Calculations on TaMoC2 [P-6m2] with r2SCAN meta-GGA yield a bulk modulus of 331 GPa.
With r2SCAN meta-GGA, we obtain for BeCdGeO4 [I-4] a bulk modulus of 108 GPa.
With r2SCAN meta-GGA, we obtain for PNO [Cc, monoclinic] a bulk modulus of 59 GPa. Experimentally, PNO (alloy, I-42d) has a bulk modulus of 71 GPa (X-ray diffraction in a diamond anvil cell to 48 GPa).
With SevenNet-0 (machine-learned potential), we obtain for CsClF [I4/mmm, tetragonal] a bulk modulus of 14 GPa.
Calculations on La₃Au₂Si₄ [C2/m, monoclinic] with r2SCAN meta-GGA yield a bulk modulus of 95 GPa.
Calculations on Ba₂Pt₂Pd₂As₃ [I4̄m2, tetragonal] (in the unit cell of Ba₂Pt₂Pd₂P₃) with r2SCAN meta-GGA yield a bulk modulus of 141 GPa.
Calculations on Co₃CuAl₂ [P3m1, trigonal] with MACE-MPA-0 (machine-learned potential) yield a bulk modulus of 142 GPa.
With r2SCAN meta-GGA, we obtain for Co3Pd2Si5 [P4/mmm] (on the lattice of Co3Ni2Si5) (remark: doubtful: the cells may be in different spin or electronic states, so their differences needn't come from the stated change) a bulk modulus of 325 GPa.
Calculations on Sc2Pt9Ga [P4/mmm] with MACE-MPA-0 (machine-learned potential) yield a bulk modulus of 198 GPa.
With r2SCAN meta-GGA, we obtain for Ti₄PbSiN₂ [P6̄m2, hexagonal] (in the unit cell of Ti₄SnSiN₂) a bulk modulus of 177 GPa.
With r2SCAN meta-GGA, we obtain for C15 ZrCo₂ a bulk modulus of 201 GPa. Measurements on it find a bulk modulus of 153 GPa.
With PET-OMat-S (machine-learned potential), we obtain for CoAg₅Al [I4mm, tetragonal] a bulk modulus of 97 GPa.
With PET-OMat-S (machine-learned potential), we obtain for SrNiP6 [C2/m] a bulk modulus of 45 GPa.
Calculations on Sc₄Pt₂PdLi [R3̄m, rhombohedral] with PET-OMat-S (machine-learned potential) yield a bulk modulus of 102 GPa.
Calculations on Ba₃Mn₂FeO₉ [P3m1, trigonal] with MACE-MPA-0 (machine-learned potential) (remark: doubtful) yield a bulk modulus of 114 GPa.
Calculations on Ga₃PAs₂ [I4̄m2, tetragonal] (in the unit cell of In₃PAs₂) with r2SCAN meta-GGA yield a bulk modulus of 20 GPa.
With r2SCAN meta-GGA, we obtain for ScRe₅ [C2/m, monoclinic] a bulk modulus of 292 GPa.
Calculations on NiCuGaAl [F4̄3m, cubic] with GGA-PBEsol yield a bulk modulus of 154 GPa.
Calculations on PbVO₃ [P4/mmm, tetragonal] with PET-OMAD-S (machine-learned potential) yield a bulk modulus of 195 GPa.
Calculations on Al₃NiRh [P3m1, trigonal] with HSE06 hybrid DFT yield a bulk modulus of 149 GPa.
Calculations on ScNiCr₂O₆ [R3, rhombohedral] with MACE-MPA-0 (machine-learned potential) (remark: not the ground state) yield a bulk modulus of 195 GPa.
With PET-OMat-S (machine-learned potential), we obtain for ordered Hf₀.₅Zr₁.₅MoSi₂ [Imma, orthorhombic] a bulk modulus of 159 GPa.
With HSE06 hybrid DFT, we obtain for Fe₆GaCd [P4/mmm, tetragonal] (remark: doubtful: it relaxed to a cell whose proportions differ from the given one's by over 8%) a bulk modulus of 125 GPa.
With GGA-PBEsol, we obtain for TiWMoCo [Imm2] (on the lattice of TiNbMoCo) a bulk modulus of 190 GPa.